DFT results

Formula, Symmetry, System, lab value, Theory, Remark, Result
Rh2In2Sn, -, "thin (10-10)-oriented layer, about 8 Å thick (on the ordered crystal's own axes), with Pb for the outermost In", -, SOGGA, -, WF 4.16 eV
Nb13Rh3, "Amm2, orthorhombic", "Au_Rh (next to 12 Nb and 2 Rh), 1 in 6", -, BLYP, doubtful: it includes the strain energy of another functional's geometry, ΔE_sub 0.87 eV
VSe2, -, "Cl substituting for Se in a sheet, 1 in 24", -, r²SCAN, -, total spin magnetic moment of the cell 12.99 μ_B; largest single-site spin moment (m_max) 1.359 μ_B
Na3Ba3AsSb2, -, "thin (10-10)-oriented layer, about 7 Å thick (on the ordered crystal's own axes)", -, HSE06, -, valence band maximum below the vacuum level 3.11 eV
NbCo4Al, "F-43m, cubic", "Cd_Al, 1 in 4", -, HSE12s, -, density of states N(E) averaged over approximately EF ± 0.4 eV 0.239 states/eV per atom; spin polarization near EF 15.12 %; total spin magnetic moment of the cell 23.3 μ_B; largest single-site spin moment (m_max) 2.255 μ_B
ScInGa2O6, "Imm2, orthorhombic", -, -, HSE06, -, average volume per atom 11.3 Å^3/atom
Ir4Ag3, Fmmm, -, -, r²SCAN, -, cell length a 3.892 angstrom; lattice constant b 3.896 angstrom; unit cell dimension c 28.69 angstrom; mass per unit volume 16.68 g cm⁻³; mean NN distance 2.670 angstrom; average bond length from Ag to its 12 closest atoms 2.866 angstrom
BaPbZr2O6, "Cm, monoclinic", -, -, HSE06, -, calculated largest energy gap near the Fermi level 4.936 eV; calculated E_LUMO − E_HOMO 4.936 eV
Y3Ni2Si2, "Immm, orthorhombic", "(010) slab, 10.1 Å film", -, GGA-PBEsol, -, WF 3.70 eV
CrIr3, "Pm-3m, cubic", "Ni_Ir, 16.7% Ni", -, GGA-PBEsol, -, density of states N(E) averaged over approximately EF ± 0.4 eV 1.001 states/eV per atom; spin polarization near EF 36.95 %; total spin magnetic moment of the cell 2.359 μ_B; largest single-site spin moment (m_max) 1.656 μ_B
SrCuAsF, "P4/nmm, tetragonal", "(101) slab, 11.0 Å film", -, r²SCAN, -, mean NN distance 2.393 angstrom; vertical distance between the film's topmost and bottommost nuclei 9.963 angstrom; minimum nearest-neighbour distance 2.340 angstrom
LaAgOSe, "P4/nmm, tetragonal", -, -, GGA-PBEsol, -, hole effective mass (harmonic mean over directions) 0.429 m₀; Voigt–Reuss–Hill shear modulus 38.39 GPa; VRH-averaged elastic modulus E 98.87 GPa; C11 152.7 GPa; C12 57.47 GPa
CuFeSb, "P4/nmm, tetragonal", -, -, PET-OMat-S (machine-learned potential), -, bulk modulus B0 92 GPa
GeP, "R-3m, rhombohedral", "freestanding sheet, 1 layer", bulk GeP (C2/m): band gap 0.9 eV, HISS, -, calculated band-gap energy 2.35 eV
IrCo, "P-3m1, trigonal", -, -, HSE06, -, calculated band-gap energy 0.00 eV
Ag2Sn3Se8, "C2/m, monoclinic", -, -, GGA-PBEsol, without LO-TO splitting, top zone-centre optical mode 220 cm⁻¹